First-principles data

Within r²SCAN+rVV10, RbCdAuSe<sub>2</sub> (Cmme, orthorhombic) is found to have a field gradient Vzz (Au) of -47.6 ×10²¹ V/m², a field gradient's asymmetry (Au) of 0.45, a quadrupole coupling size (Au) of 629 MHz and a highest NQR line (Au) of 325 MHz. Ca<sub>2</sub>TmPaO<sub>6</sub> (R3, rhombohedral) was studied in DFT-r2SCAN (remark: 4f levels left out), where its formation energy with spin-orbit coupling equals -3.695 eV/atom. Within HSE06 + spin-orbit coupling, n-type conduction in NaYO<sub>2</sub> (C2/c, monoclinic) is found to have a highest power factor over relaxation time (with a coefficient of at least 100 microvolt per K, 300 K) of 6.7 ×10¹⁰ W/(m K² s). Within DFT-r2SCAN, Cr<sub>3</sub>Pt<sub>5</sub> (Cmmm, orthorhombic) is found to have an energy above hull of 27 meV/atom. Within r²SCAN + spin-orbit coupling, Sr<sub>5</sub>Si<sub>2</sub>N<sub>6</sub> (C2/c, monoclinic) is found to have a undoped conductivity over relaxation time (900 K) of 6.8e-05 ×10¹⁸ per Ω m s. Within DFT-r2SCAN, FrIrTeO<sub>6</sub> (Imma, orthorhombic) (remark: With all its spins parallel, the crystal lies 35 meV per spin above this order in r2SCAN, which is far more than in the model. So its spins don't follow the model, and none of these values can be relied on) is found to have a Curie Weiss temperature of 16 K. Within DFT-r2SCAN, Cu<sub>2</sub>HgSiSe<sub>3</sub>S (Cm, monoclinic) is found to have a rms displacement along one axis at 298 K (Cu) of 0.136 Å, a rms displacement along one axis at 298 K (Hg) of 0.150 Å, a rms displacement along one axis at 298 K (Si) of 0.090 Å, a rms displacement along one axis at 298 K (Se) of 0.102 Å and a rms displacement along one axis at 298 K (S) of 0.102 Å. Within DFT-r2SCAN, the 189Os Mössbauer spectrum of LiMg2OsH7 (P63/mmc) is found to have a quadrupole coupling (Os) of -0.16 mm/s, a field gradient Vzz (Os) of -0.23 ×10²¹ V/m² and a field gradient's asymmetry (Os) of 0.00. a film of AgCl(111) on Bi<sub>2</sub>Te<sub>3</sub>(0001) was studied in r²SCAN+rVV10 with HSE06 band edges, where its valence offset (film less substrate) equals 0.11 eV and its conduction offset (film less substrate) equals 2.38 eV. Within r²SCAN+U, ThEu2H8 (Immm) is found to have a Curie Weiss temperature of 31 K. Within DFT-r2SCAN, PdPt<sub>3</sub>Au (C2/m, monoclinic) is found to have a field gradient's asymmetry (Pd) of 0.81, a field gradient Vzz (Au) of -5.47 ×10²¹ V/m² and a field gradient's asymmetry (Au) of 0.14. Within HSE06 + spin-orbit coupling, n-type conduction in Cs<sub>2</sub>KRh(CN)<sub>6</sub> (P2<sub>1</sub>/c, monoclinic) (remark: The electrons are so heavy that they may hop rather than move in bands, which the calculation assumes) is found to have a highest power factor over relaxation time (300 K) of 3.0 ×10¹⁰ W/(m K² s), a highest power factor over relaxation time (600 K) of 2.1 ×10¹⁰ W/(m K² s) and a highest power factor over relaxation time (900 K) of 1.7 ×10¹⁰ W/(m K² s). Within GW (G0W0@r²SCAN), příbramite (CuSbSe<sub>2</sub>) (Pnma, orthorhombic) is found to have a computed band gap of 1.2 eV. Experimentally, it has an optical gap of 1.04 eV (taken as an indirect gap, at an unstated temperature, by diffuse reflectance, on a powder). Within r²SCAN+rVV10 shifted to the HSE06 gap, BaPt(CN)<sub>4</sub>·4H<sub>2</sub>O (C2/c, monoclinic) is found to have a refractive index at 589 nm of 2.55 and a direct absorption at 589 nm of 25 per μm. Experiment gives it a refractive index of 1.6704 (monoclinic, yellow, at 589.6 nm). Mn<sub>2</sub>NbO<sub>3</sub>(PO<sub>4</sub>) (Cm, monoclinic) was studied in r²SCAN+U, where its rms displacement at 298 K (Mn, a) equals 0.084 Å, its rms displacement at 298 K (Mn, b) equals 0.093 Å, its rms displacement at 298 K (Mn, c) equals 0.100 Å, its rms displacement at 298 K (Nb, a) equals 0.065 Å, its rms displacement at 298 K (Nb, b) equals 0.077 Å and its rms displacement at 298 K (Nb, c) equals 0.066 Å. ScRhPtIn (I-4m2, tetragonal) was studied in DFT-r2SCAN, where its field gradient Vzz (Rh) equals 1.34 ×10²¹ V/m². Within DFT-r2SCAN, Ta2Ru3Sn (Pmmm) is found to have an electrons per atom (filled shells, Ta 5d) of 3.7, a band centre from the Fermi level (filled shells, Ta 5d) of -3.51 eV, an electrons per atom (filled shells, Ru 4d) of 7.4, a band centre from the Fermi level (filled shells, Ru 4d) of -3.17 eV, an electrons per atom (filled shells, Sn 5s) of 1.2 and a band centre from the Fermi level (filled shells, Sn 5s) of -9.19 eV. Within DFT-r2SCAN, Ir-193 Moessbauer spectrometry of YIr (Pnma, orthorhombic) is found to have a quadrupole splitting (Ir) of 2.59 mm/s, a field gradient Vzz (Ir) of 16.7 ×10²¹ V/m² and a field gradient's asymmetry (Ir) of 0.20. Within r²SCAN + spin-orbit coupling, SrCrTeO6 (P-31c) is found to have an orbital moments (spins along [1 −0.26 −0.98], Cr) of -0.031 μB and an orbital moments (spins along [1 0.61 0.15], Cr) of -0.031 μB. Ba<sub>6</sub>IrO<sub>2</sub> (C2/m, monoclinic) was studied in r²SCAN+rVV10, where its plasma frequency equals 1.14 eV, its rms Fermi velocity equals 2.04 ×10⁵ m/s, its resistivity times mean free path equals 95.2 ×10⁻¹⁶ Ω m², its lowest plasma frequency equals 0.36 eV, its highest plasma frequency equals 1.68 eV and its resistivity times mean free path along best axis equals 54.0 ×10⁻¹⁶ Ω m². MgPd<sub>2</sub>PtO<sub>6</sub> (Cmmm, orthorhombic) was studied in HSE06 + spin-orbit coupling, where its undoped conductivity over relaxation time (300 K) equals 0.0038 ×10¹⁸ per Ω m s, its undoped conductivity over relaxation time (600 K) equals 0.31 ×10¹⁸ per Ω m s and its undoped conductivity over relaxation time (900 K) equals 2.0 ×10¹⁸ per Ω m s. tetragonal BaTiO<sub>3</sub>(100)/cubic BN(100) was studied in r²SCAN+rVV10, where its interface dipole equals -0.32 eV. Zr<sub>2</sub>Ir<sub>2</sub>Zn (Immm, orthorhombic) was studied in DFT-r2SCAN, where its quadrupole coupling size (Ir) equals 572 MHz and its highest NQR line (Ir) equals 319 MHz. Au-197 Moessbauer spectrometry of BaAuSe<sub>3</sub> (P2<sub>1</sub>/m, monoclinic) was studied in r²SCAN+rVV10, where its quadrupole splitting (Au) equals -3.30 mm/s, its field gradient Vzz (Au) equals -28.1 ×10²¹ V/m² and its field gradient's asymmetry (Au) equals 0.81.